Computed values

r²SCAN predicts that lithium tellurite (Cmc2_1, orthorhombic) has an ion-clamped dielectric constant of 3.23. r2SCAN+rVV10 predicts that KGe2As2 (R-3m) has a density ρ of 4.33 g/cc, a signed distance to the hull of all other phases (positive above) of 124 meV atom⁻¹, a cohesive energy Ec of 3.24 eV/atom and a N(EF) of 0.19 per eV per atom. a Pourbaix diagram (r2SCAN, with tabulated energies of ions and oxides) gives Mg5InGa (P4/mmm, tetragonal) (pH: 7) a Gibbs free energy relative to the stable Pourbaix phases at 1.23 V and pH 7 of 6.02 eV/atom, a mole fraction of constituent elements other than O and H leached or evolved as gas at 1.23 V, pH 7 of 71 % and a Pilling–Bedworth ratio for the O-containing solids formed at pH 7 and 1.23 V of 0.6. r2SCAN+rVV10 gives Sr2ScO3Cl (P4/nmm, tetragonal) a cell volume per atom of 17 Å³/atom. r²SCAN predicts that RbLi2Re3O12 (R-3) has a density ρ of 4.61 g/cc, a signed distance to the hull of all other phases (positive above) of 28 meV atom⁻¹ and a cohesive energy Ec of 5.35 eV/atom. r2SCAN, from the optical spectrum predicts that ThAl2 (P6_3/mmc, hexagonal) (wavelength: 200, thickness: 10) has an ωp,intra of 3.18 eV. r²SCAN gives Ni7Ga5 (Immm, orthorhombic) a formation energy per atom of -0.3 eV/atom. HSE predicts that Li2TiTeO6 (Pnn2, orthorhombic) has a net spin moment of 0.0 μ_B/atom. optB86b-vdW predicts that ZnIn2Se2S2 (C2) has a formation energy per atom of -0.6 eV/atom. r2SCAN+rVV10 predicts that Ra2SrCl6 (P-62m, hexagonal) (remark: without LO-TO splitting) has a highest Γ-point phonon frequency of 230 cm-1. isotropic Eliashberg theory in r2SCAN gives PtCdPb (F-43m, cubic) a Tc obtained from the isotropic Eliashberg equations with the r²SCAN functional of 0.0 K. r²SCAN gives AcPb2Bi (P4/mmm) a density ρ of 10.82 g/cc, a signed distance to the hull of all other phases (positive above) of 103 meV atom⁻¹, a cohesive energy Ec of 3.41 eV/atom and a N(EF) of 0.66 per eV per atom. r2SCAN+rVV10 gives CaPbSb2I4 (P3m1, trigonal) a density ρ of 5.28 g/cc, a signed distance to the hull of all other phases (positive above) of 49 meV atom⁻¹ and a cohesive energy Ec of 3.01 eV/atom. HSE06, of the electrons alone, at long wavelengths predicts that calcium plumbate (Pbam, orthorhombic) has a refractive index anisotropy (Δn) of 0.102 and a refractive index n of 1.984. Boltzmann equation in PET-OMat, on a structure that the potential relaxed and DFT didn't gives Cs2BaCeO4 (C2/m) (temperature: 200) a directionally averaged lattice contribution to the thermal conductivity at 200 K (MLFF + BTE) of 2.31 W/m-K, a MLIP-BTE lattice thermal conductivity κL in the best-conducting direction at 200 K of 2.95 W/m-K, a lowest principal lattice thermal conductivity (LTC) at 200 K from a phonon BTE calculation with a machine learning potential (MLP) of 1.59 W/m-K, a MLIP-based Boltzmann-transport lattice thermal conductivity anisotropy (highest/lowest direction) at 200 K of 1.86, an orientation-averaged phonon thermal conductivity at 200 K excluding phonon-isotope scattering (BTE with MLIP force constants) of 2.32 W/m-K and an average fractional linewidth Γ/ω at T = 200 K from the phonon BTE with an ML potential of 5.4 %. phonons alone in PBEsol, at 300 K gives LiIrPtGa (F-43m, cubic) an electron mean free path λ (300 K) of 36.2 nm.